Calculated properties

pyrite-type zinc disulfide was studied in HSEsol, where its volume equals 17.1 Å3/atom.

Experiment gives NiS (R3m) a volume of 14.02 Å³/atom (diffraction). Within PBE+U, beta-nickel sulphide is found to have a volume of 17.9 Å3/atom.

Measurements on NbI5 (phase not stated) find a band gap of 1.0 eV. Within PBEsol-1/2, NbI5 (niobium(V) iodide) (P-1) (using the r2SCAN-rVV10 relaxed structure) is found to have a calculated band gap of 1.32 eV.

GdIn3 (Pm-3m) was studied in r²SCANh, where its site-resolved spin magnetic moment of Gd equals 7.22 Bohr magnetons.